Cu2ZnSnS3Se (P1) / DFT-PBEsol / lowest optical phonon at the zone centre (negative if imaginary): 69.42 cm⁻¹
TiCu<sub>2</sub>Ir (Pmm2) / DFT-PBEsol / lowest optical phonon at the zone centre (negative if imaginary): 108.3 cm⁻¹ / electron-phonon coupling constant λ: 0.386 / electrons' mean free path at 300 K: 6.661 nm
MgCd<sub>3</sub>Te<sub>4</sub> (P3m1) / DFT-PBEsol (remark: without LO-TO splitting) / top optical phonon: 256 cm-1
TaNi (P4/mmm) / DFT (r2SCAN) / density: 14.19 g/cm³ / mean distance to the nearest neighbour: 2.693 Å / lattice constant a: 2.737 Å / lattice constant c: 3.744 Å / mean distance from the Ni site to its 12 nearest neighbours: 2.708 Å
MgCd<sub>2</sub>WO<sub>6</sub> (R3) / QSGW / calculated smallest direct gap: 4.838 eV
Ag2ZnSiO4 (I-42m) / AM05 / volume: 12.8 Å³/atom; vs experiment: Ag2ZnSiO4 (Pc): volume 12.98 Å³/atom (diffraction)
Na<sub>2</sub>SiSeO<sub>6</sub> (R3), +2.25% biaxial strain in the (11-20) plane / DFT-PBEsol / volume: 11.0 Å³/atom
Hf<sub>4</sub>InAl (P-6m2) / HSE12 (remark: without LO-TO splitting) / top optical phonon: 275 cm-1
Mg2Sn2Se3Te (Cm), -3% biaxial strain in the (100) plane / DFT (r2SCAN) (remark: doubtful) / mean electronic relative permittivity: 15.19 / long-wavelength refractive index (mean over directions): 3.897
Rh<sub>2</sub>CuAl<sub>2</sub> (P3m1) / hybrid DFT (HSE06) / lowest optical phonon at the zone centre (negative if imaginary): 142.7 cm⁻¹
TiPdPtIn (F-43m) / PET-OMat-S (machine-learned potential) / lowest optical phonon at the zone centre (negative if imaginary): 59.14 cm⁻¹
PtAu2Cu9 (P-3m1) / r2SCAN+SOC / volume: 12.8 Å³/atom
Mo<sub>3</sub>WN<sub>2</sub> (Pmm2) / PET-OMat-S (machine-learned potential) / volume: 12.1 Å³/atom
L12 TiAl<sub>3</sub> / DFT (r2SCAN) / density of states within about 0.2 eV of the Fermi level: 0.552 states/eV per atom / mean Fermi velocity: 5.416 10⁵ m/s
Cd<sub>2</sub>Hg<sub>2</sub>ZnS<sub>5</sub> (I-4m2) / PBEsol0 / calculated band gap: 2.09 eV
PbCd<sub>5</sub>S<sub>6</sub> (R3) / SevenNet-0 (machine-learned potential) / volume: 27.6 Å³/atom